Simulation summary

Q: What does vdW-DF give for zincblende CoN (P = 3 GPa) (remark: without LO-TO splitting)?
A: The highest zone-center phonon is 579 cm⁻¹.

Q: What does PET-OMAD-S (machine-learned potential) give for FeB-type HfSi (remark: without LO-TO splitting)?
A: The highest zone-center phonon is 395 cm⁻¹.

Q: What does GFN1-xTB (tight binding) give for GaAlAs2 (R-3m) (remark: without LO-TO splitting)?
A: The highest zone-center phonon is 235 cm⁻¹.

Q: What does HSE06 give for L12 TaRh3 (Pm-3m, no. 221) (uniaxial strain ε = -1.2% along [110]) (remark: without LO-TO splitting)?
A: The highest zone-center phonon is 254 cm⁻¹.

Task: estimate the r²SCAN result for Zn2GeO4 (Imma) (remark: without LO-TO splitting).
Answer: highest zone-center phonon 776 cm⁻¹
In the lab, Zn2GeO4 (R-3) shows a highest zone-centre phonon of 802 cm⁻¹ (micro-Raman).

Q: What does rVV10 give for GaBr2I (P-1, no. 2) (P = 2 GPa) (remark: without LO-TO splitting)?
A: The highest zone-center phonon is 295 cm⁻¹.

Task: estimate the WC result for CuGePTe (R3m, no. 160) (remark: without LO-TO splitting).
Answer: highest zone-center phonon 361 cm⁻¹

Task: estimate the PBEsol result for Hf3NbAl2C2 (P3m1, no. 156) (remark: without LO-TO splitting).
Answer: highest zone-center phonon 623 cm⁻¹

Q: What does BLYP+D3(BJ)+SOC give for KCdIrH6 (F-43m, no. 216) (remark: without LO-TO splitting)?
A: The highest zone-center phonon is 2028 cm⁻¹.

Q: What does GFN1-xTB (tight binding) give for InAl2As3 (I-4m2, no. 119) (remark: doubtful: it relaxed to a cell whose proportions differ from the given one's by over 8%; without LO-TO splitting)?
A: The highest zone-center phonon is 350 cm⁻¹.

Task: estimate the HSEsol+SOC result for Ag2HgSiOTe3 (Cm) (remark: without LO-TO splitting).
Answer: highest zone-center phonon 1007 cm⁻¹

Q: What does PET-OMAD-S (machine-learned potential) give for Pb2SSe (C2/m) (-1% biaxial strain in the (001) plane) (remark: without LO-TO splitting)?
A: The highest zone-center phonon is 198 cm⁻¹.

Q: What does PBEsol give for In5GaP2Bi4 (C2) (remark: without LO-TO splitting)?
A: The highest zone-center phonon is 294 cm⁻¹.

Task: estimate the r²SCAN result for Li2Zn2AsP (Cm) (-1.2% uniaxial strain along [100]) (remark: without LO-TO splitting).
Answer: highest zone-center phonon 344 cm⁻¹

Q: What does PBEsol give for VNi (P21/m, no. 11) ([010] axis strained by +1.6%, remaining dimensions unchanged) (remark: without LO-TO splitting)?
A: The highest zone-center phonon is 288 cm⁻¹.

Q: What does PBEsol give for rocksalt SnTe (Fm-3m, no. 225) (remark: doubtful: the k-mesh, or the interpolation on it, may be too coarse; without LO-TO splitting)?
A: The highest zone-center phonon is 31 cm⁻¹.
Experiment gives SnTe (Fm-3m) a zone-centre TO phonon of 3.2 meV, or 25.8 cm⁻¹ (rock salt, 4 K).

Task: estimate the PET-OMat-S (machine-learned potential) result for Ni2AuIn (P4/mmm) (on the lattice of Pd2AuIn) (remark: without LO-TO splitting).
Answer: highest zone-center phonon 141 cm⁻¹

Q: What does MACE-MPA-0 (machine-learned potential) give for YOs2GeAs (I4mm) (remark: without LO-TO splitting)?
A: The highest zone-center phonon is 239 cm⁻¹.

Q: What does HSE06 give for Nb4Ni (C2/m, no. 12) (remark: without LO-TO splitting)?
A: The highest zone-center phonon is 234 cm⁻¹.

Task: estimate the r²SCAN result for Si-III (P = 4 GPa) (remark: without LO-TO splitting).
Answer: highest zone-center phonon 491 cm⁻¹
Experiment gives Si (diamond, Fd-3m) at ambient pressure a highest zone-centre phonon of 520.2 cm⁻¹ (single crystal, 298 K, Raman scattering).

Task: estimate the r²SCAN result for BaIrF6 (R-3m, no. 166) ((11-20) in-plane biaxial strain of -1.5%) (remark: doubtful: the cells may be in different spin or electronic states, so their differences needn't come from the stated change; without LO-TO splitting).
Answer: highest zone-center phonon 627 cm⁻¹

Task: estimate the PET-OMAD-S (machine-learned potential) result for ordered W0.5Mo0.5Ru (P4/mmm, no. 123) (remark: without LO-TO splitting).
Answer: highest zone-center phonon 220 cm⁻¹

Q: What does PET-MAD-S 1.6 (machine-learned potential) give for Li2LuYSe4 (P2/m, no. 10) (remark: without LO-TO splitting)?
A: The highest zone-center phonon is 266 cm⁻¹.

Task: estimate the HSE06 result for Rb2TlKH4 (Cmmm) (remark: without LO-TO splitting).
Answer: highest zone-center phonon 794 cm⁻¹